First-principles data

Within HISS, a thin (110)-oriented layer of Ga2PdRu (film thickness ~9 Å) is found to have a calculated VBM–CBM gap of 0.00 eV. Within HSE06, Ca6SeTe5 in C2/m is found to have a calculated widest DOS gap near the Fermi level EF of 2.457 eV and a calculated electronic gap between occupied and empty levels of 2.457 eV. Within HSE06, a thin (100)-oriented layer of InPt2Ti2 (~7 Å thick, indexed on the ordered crystal's axes, outermost Pt replaced by Cu) is found to have a near-Fermi-level density of states (DOS, window half-width ≈ 0.2 eV) of 0.528 states/eV per atom, a degree of spin polarisation around EF of 9.24 % and a max. atomic spin moment ms of 0.918 Bohr magnetons. Al substituting for In in WIr2In in P4/mmm (1 in 8) was studied in SOGGA, where its substitutional energy equals -1.04 eV. A 2D form of GaInS2 in Cm (number of layers: 2) was studied in HSE03 (remark: doubtful), where its electron affinity (EA) equals 3.35 eV. Sr3Zn3SiGe2 in R32 was studied in PET-OMat-S (machine-learned potential), where its Hill shear modulus equals 33.30 GPa, its Young's modulus E in the Hill approximation equals 80.30 GPa, its maximum phonon frequency at Γ (simulation cell) equals 291.5 1/cm, its ΔH_mix relative to SrZnSi (P-6m2) and SrZnGe (P-6m2) equals -0.853 meV atom⁻¹, its Voigt-Reuss-Hill Poisson ratio ν_VRH equals 0.206 and its polycrystalline longitudinal sound velocity equals 4.386 km s⁻¹. Hg_Zn (site 2 of 2) in Ta2Zn3O8 in C2/c (1 out of 6) was studied in r²SCAN, where its substitutional energy equals 3.12 eV. Within TM, the (1 0 0) facet of GaAu2BaGe in P4/nmm (9.2 Å thin film) (remark: doubtful: it includes the strain energy of another functional's geometry) is found to have an E_surf of 0.95 J/m^2. Within OFR2, Cu2In3TlCl4Br4 in Amm2 (remark: doubtful: it includes the strain energy of another functional's geometry) is found to have a ΔH_mix relative to Tl2CuCl2Br2 (I4/mmm) and In2CuCl2Br2 (I4/mmm) of -1.624 meV atom⁻¹. Within HSE06, the (1 1 0) facet of Ti3Ca2O8 in C2/m (5.2 Å thin film) is found to have an ionization potential (IP) of 7.66 eV. Within HSE06, Pt_Nb in cubic Laves phase Cr2Nb (1 out of 8) is found to have a substitutional energy of -0.58 eV. Within r²SCAN, neutral Va_Ni in NiPt2Fe in P4/mmm (32-atom supercell, referenced to the pure elements) is found to have an energy of formation of 1.38 eV. SrZnO2 (strontium zinc oxide) in P3121 was studied in HSE06, where its calculated VBM–CBM gap equals 3.86 eV. In the lab, SrZnO2 (Pnma) shows a band gap of 3.95 eV (nanostructure, optical absorption edge). Within HSE06, the (11-20) facet of ZnMn2O6 in P-31m (9.6 Å thin film) is found to have an ionization potential (IP) of 7.11 eV. Zn3AuPt2 in P4/mmm was studied in PET-OMat-S (machine-learned potential) (remark: without LO-TO splitting), where its highest optical phonon frequency at Γ equals 201 1/cm. Within LDA, a thin (10-10)-oriented layer of Zr2ScN3 (t_film ≈ 11 Å, surface ∥ parent {211}_cubic) is found to have a work function of 4.24 eV. CdCaBaSb2 in Cmc21 was studied in WC (remark: doubtful: it includes the strain energy of another functional's geometry), where its E_form equals -0.95 eV atom⁻¹. The (100) surface of La2Rh2Bi in P4/mbm (3.8 Å film) was studied in PET-OMAD-S (machine-learned potential), where its E_surf equals 0.95 J/m^2. Within r²SCAN+rVV10, V2OF4 in C2/c is found to have a max. atomic spin moment ms of 1.596 Bohr magnetons. Within PBEsol+DMFT, neutral Va_Al in AlCuF6 in R-3 (32-atom simulation cell) is found to have a long-time d-shell moment in the paramagnet (maximum over sites) of 1.792 Bohr magnetons and a maximum equal-time d-shell moment of 1.840 Bohr magnetons. The (1 0 0) facet of Fe4HfGe2 in P42/mnm (10.4 Å thin film) was studied in r²SCAN+rVV10, where its near-Fermi-level density of states (DOS, window half-width ≈ 0.2 eV) equals 0.470 states/eV per atom, its degree of spin polarisation around EF equals -3.17 % and its max. atomic spin moment ms equals 3.143 Bohr magnetons. In2Ti4C in I41/amd was studied in HSE06, where its near-Fermi-level density of states (DOS, window half-width ≈ 0.4 eV) equals 0.556 states/eV per atom. Within PBEsol, Ti2VMoC4 in R3m is found to have a minimum optical phonon frequency ω_min at the Γ point (imaginary modes negative) of 120.2 1/cm. MgZrPd in P31m was studied in HISS (remark: doubtful: the average over energy may be far from the value at the Fermi level itself, and can even change the other way), where its near-Fermi-level density of states (DOS, window half-width ≈ 0.4 eV) equals 0.640 states/eV per atom. Within PBEsol, Al substituting for Si in Mn3Co4Si in I4/mmm (1 in 4) is found to have a substitutional energy of 0.44 eV. Within mBEEF, the (0 1 0) facet of HgAg2SiSe3Te in Cm (12.5 Å thin film) (remark: doubtful: it includes the strain energy of another functional's geometry) is found to have an E_surf of 0.18 J/m^2. Within r²SCAN, neutral C_i in Pt9MnZr2 in P4/mmm (24-atom supercell, referenced to the pure elements) is found to have an energy of formation of 2.89 eV. Neutral Li_i in TiMgLi2O4 in I-4m2 (40-atom simulation cell) was studied in B3LYP, where its calculated widest DOS gap near the Fermi level EF equals 3.170 eV and its calculated electronic gap between occupied and empty levels equals 0.000 eV. NbV5Ta in P-1 was studied in r²SCAN+SOC (remark: doubtful: it includes the strain energy of another functional's geometry), where its ΔH_mix relative to Ta6Nb (R-3) and V6Nb (R-3) equals 22.23 meV atom⁻¹. MoLuRa2O6 in I4/mmm was studied in PBEsol, where its near-Fermi-level density of states (DOS, window half-width ≈ 0.4 eV) equals 0.379 states/eV per atom. Pt2W3Cr3 in R32 was studied in OFR2, where its net spin moment equals 0.39 μB/atom. VPd in P4/nmm was studied in BEEF-vdW, where its E_form equals -0.16 eV atom⁻¹.